Computed values

tetragonal HfCu (#129), (102) slab / r2SCAN+rVV10 / surface energy: 2.22 J/m²
CoGa4 (R-3m), (11-23) surface, no spin / r2SCAN / electron work function: 4.39 eV
rhombohedral Sc8As4S3 (#166) / r2SCAN / bulk modulus K: 87 GPa
L12 MgAg3 (Pm-3m), (221) surface / r2SCAN / electron work function: 4.11 eV
wolframite-type MgWO4 (P2/c) / r2SCAN+U, of the electrons alone, at long wavelengths / Δn: 0.206 / refractive index: 2.015 [measured: refractive index 2.167 (at 1064 nm, greatest principal value, prisms)]
orthorhombic CuAlSeS (#24) / r2SCAN / D_calc: 4.21 g cm⁻³ / E_hull (compound itself excluded from the hull): 9 meV/atom / E_coh per atom: 4.10 eV/atom
monoclinic Mg2Si2AsP3 (#5), temperature: 300, mass of: Mg, mass: 112.4 / Boltzmann equation in r2SCAN, with Mg's mass set to 112.4 / κ_l,avg (300 K, BTE, r2SCAN, mass of one element modified): 11.95 W/m-K / largest eigenvalue of κ_lat (r2SCAN, phonon BTE, T = 300 K, one element's mass altered): 12.45 W/m-K / r2SCAN BTE phonon thermal conductivity κ_ph in the direction of poorest heat conduction at 300 K, with one element assigned a different mass: 11.54 W/m-K / κ_lat anisotropy ratio (max/min) at 300 K from the r2SCAN phonon BTE with mass substitution on a single element: 1.08 / isotopically pure average lattice thermal conductivity at 300 K (r2SCAN, BTE, one element's mass changed): 12.81 W/m-K / mean phonon Γ/ω at 300 K (r2SCAN BTE, atomic mass of one species altered): 0.72 %
rhombohedral ordered MgTe0.5S0.5 (#160) / r2SCAN+rVV10 / r2SCAN phonon thermal conductivity in the a direction at 300 K from Boltzmann transport theory: 12.80 W/m-K / b-axis κ_l at T = 300 K obtained by solving the BTE with the r²SCAN functional: 12.80 W/m-K / κ_ph ∥ c (300 K, BTE, r2SCAN): 8.47 W/m-K / r2SCAN BTE mean free path Λ_50 at 50% thermal conductivity accumulation at 300 K: 53.1 nm / κ_L (avg., isotopically pure, 300 K, r2SCAN-BTE): 11.98 W/m-K / four-phonon contribution to the total scattering rate of heat-carrying phonons at 300 K (BTE, r2SCAN): 14.6 %